* BaAlGaO<sub>3</sub>Cl<sub>2</sub> [P-62c]: PBEsol volume per atom 16.4 A^3/atom
* monoclinic aluminum niobate: PET-OMat-S+D3(BJ) (machine-learned potential) volume per atom 12.0 A^3/atom
* ScInO<sub>3</sub> [R32], R32 order with 12% unlike pairs: PBEsol volume per atom 12.2 A^3/atom
* ordered Ga<sub>2</sub>Sb<sub>0.5</sub>P<sub>1.5</sub>As [Cm], +2% biaxial strain in the (001) plane: PBEsol volume per atom 23.2 A^3/atom
* Sn4ZnTe5 [I4/mmm]: PET-OMAD-S (machine-learned potential) volume per atom 29.3 A^3/atom
* CoNiCu [I4mm], -2% biaxial strain in the (100) plane: EAM (force field) volume per atom 11.0 A^3/atom
* Ba<sub>3</sub>BPO<sub>7</sub> [P6<sub>3</sub>mc]: r2SCAN volume per atom 16.2 A^3/atom
* trigonal selenium [P3<sub>2</sub>21], -0.8% biaxial strain in the (10-10) plane: r²SCAN+D4 volume per atom 27.3 A^3/atom; vs measured: unstrained Se (P3221): volume 27.10 Å³/atom (diffraction)
* BaAg<sub>2</sub>S<sub>2</sub> [P-3m1]: PBEsol volume per atom 23.0 A^3/atom; vs measured: volume 23.97 Å³/atom (diffraction)
* InSb2Ga3N6 [P31m]: PET-OMat-S (machine-learned potential) volume per atom 14.9 A^3/atom
* klockmannite CuSe [P63/mmc], +0.8% biaxial strain in the (0001) plane: PBEsol volume per atom 19.7 A^3/atom; vs measured: unstrained CuSe (P63/mmc): volume 19.31 Å³/atom (diffraction)
* BaSrHfSnO<sub>6</sub> [P4/nmm]: SevenNet-0 (machine-learned potential) volume per atom 14.4 A^3/atom
* Na<sub>2</sub>CoNiO<sub>4</sub> [P-3m1], -0.8% biaxial strain in the (0001) plane: CHGNet 0.3.0 (machine-learned potential) volume per atom 10.4 A^3/atom
* YTiZr<sub>2</sub> [P3m1], -1% biaxial strain in the (0001) plane: PET-OMAD-S (machine-learned potential) volume per atom 22.4 A^3/atom
* PtCu<sub>3</sub>Al [R3m]: PBE volume per atom 13.5 A^3/atom
* HfTi4C2N3 [R3m], +1% biaxial strain in the (0001) plane: PBEsol volume per atom 10.2 A^3/atom
* CsCeO<sub>2</sub> [P4/mmm], -1% uniaxial strain along [001]: LDA volume per atom 21.1 A^3/atom
* GaAlNP [P3m1]: PBEsol volume per atom 15.0 A^3/atom
* ordered Ge<sub>0.75</sub>Si<sub>0.25</sub> [R3m]: GFN1-xTB (tight binding) volume per atom 23.7 A^3/atom
* K3SbBi2O9 [P4/mmm]: PET-OMat-S (machine-learned potential) volume per atom 15.0 A^3/atom
* Ba<sub>4</sub>As<sub>3</sub> [I-43d], -1.5% uniaxial strain along [001]: PET-OMat-S (machine-learned potential) volume per atom 36.1 A^3/atom
* TiNbCu<sub>4</sub>Al<sub>2</sub> [Pmm2]: PET-OMat-S (machine-learned potential) volume per atom 14.2 A^3/atom
* NbW<sub>3</sub>O<sub>8</sub> [Cmmm], +1.5% uniaxial strain along [001]: PET-OMAD-S (machine-learned potential) (remark: doubtful: the cells may differ in a second way, such as a distortion that only some of them made, so their differences needn't come from the stated change) volume per atom 11.3 A^3/atom
* Cu<sub>2</sub>CdSnO<sub>4</sub> [C2/m], +0.75% biaxial strain in the (001) plane: PBEsol volume per atom 14.0 A^3/atom